compound  symmetry  case  functional  remark  result  experimental value
Mo1 S1 Se7 W3  Pm  -  r2SCAN+rVV10  -  lattice constant a 5.689 Å; lattice constant b 3.285 Å; lattice constant c 13.07 Å  -
Co1 Fe2 Ni8 Pt1  P2/m  substitutional Zn impurity at the Fe site, substitution level 1/4  GGA-PBEsol  -  lattice constant a 5.010 Å; lattice constant b 3.513 Å; lattice constant c 7.895 Å; mean distance from the doped site to its 12 nearest neighbours 2.502 Å; change in volume per atom 0.326 %  -
Au10 Ba1 Ca1  Pmmm  -  r²SCAN  -  lattice constant a 4.620 Å; lattice constant b 5.671 Å; lattice constant c 9.817 Å  -
Ba2In2Bi2P  C2/m  Sn substituting for Bi, 1 in 8  r²SCAN  -  lattice constant a 13.16 Å; lattice constant b 4.375 Å; lattice constant c 8.623 Å; mean distance from the doped site to its 5 nearest neighbours 3.236 Å; change in volume per atom -0.613 %  -
ZnIn2S4  -  Hg substituting for In (4-fold site) in a sheet, 1 in 8  r²SCAN  -  lattice constant a 3.856 Å; height between the outermost atoms 9.530 Å; mean distance from the doped site to its 4 nearest neighbours 2.530 Å; change in area per atom -1.507 %  -
chromium selenide bromide  Pmmn  -  rVV10  -  lattice constant a 3.668 Å; lattice constant b 5.090 Å; lattice constant c 7.768 Å; density 4.829 g/cm³; mean distance to the nearest neighbour 2.543 Å; mean spacing of the layers 7.768 Å  -
mercury telluride  P3221  substitutional Co impurity at the Hg site, Co doping level: 8.33%  GGA-PBEsol  -  lattice constant a 4.477 Å; lattice constant c 10.11 Å; mean distance from the doped site to its 2 nearest neighbours 2.517 Å; change in volume per atom -2.626 %  -
La4Cu4O4SSe3  P4mm  -  HSE06  -  lattice constant a 5.717 Å; lattice constant c 8.790 Å  -
Mg2 Sn5  P4/mbm  -  GGA-PBEsol  -  lattice constant a 10.39 Å; lattice constant c 3.238 Å; density 6.098 g/cm³; mean distance to the nearest neighbour 3.099 Å; shortest distance between two atoms 3.067 Å  -
KNaC2  Pnma  Sr substituting for K, 1 in 8  r²SCAN  -  lattice constant a 7.271 Å; lattice constant b 5.433 Å; lattice constant c 7.629 Å; mean distance from the doped site to its 12 nearest neighbours 3.148 Å; change in volume per atom -1.454 %  -
S8 Ta1 V2 W1  Pmm2  substitutional Fe impurity at the vanadium site (site 1 of 2), substitution level 1/4  rVV10  -  lattice constant a 3.242 Å; lattice constant b 12.17 Å; lattice constant c 5.597 Å; mean distance from the doped site to its 6 nearest neighbours 2.352 Å; change in volume per atom -1.580 %  -
Al6 La2 Pt1 Si4  R-3m  substitutional Sn impurity at the Si site (site 1 of 2), substitution level 1/16  r²SCAN  -  lattice constant a 4.207 Å; lattice constant c 53.33 Å; mean distance from the doped site to its 4 nearest neighbours 2.681 Å; change in volume per atom 1.068 %  -
silver gallium sulfide  Pna21  substitutional Se impurity at the S site (site 2 of 2), substitution level 1/16  HSE06  -  lattice constant a 6.704 Å; lattice constant b 8.096 Å; lattice constant c 6.500 Å; mean distance from the doped site to its 4 nearest neighbours 2.535 Å; change in volume per atom 0.908 %  -
Mg3 Pd1  P63cm  -  r²SCAN  -  lattice constant a 8.009 Å; lattice constant c 8.291 Å  a = 7.987, c = 8.422 Å (293 K, diffraction)
In1 S2 Sc1  P63/mmc  substitutional Te impurity at the S site, substitution level 1/16  r²SCAN  doubtful: the cells may differ in a second way, such as a distortion that only some of them made, so their differences needn't come from the stated change  lattice constant a 3.757 Å; lattice constant c 15.35 Å; mean distance from the doped site to its 3 nearest neighbours 2.962 Å; change in volume per atom 4.122 %  -
CaGe2O5  P-1  Ga substituting for Ge (site 1 of 3), 1 in 8  r²SCAN  -  lattice constant a 5.452 Å; lattice constant b 5.543 Å; lattice constant c 6.966 Å; mean distance from the doped site to its 6 nearest neighbours 1.969 Å; change in volume per atom 1.577 %  -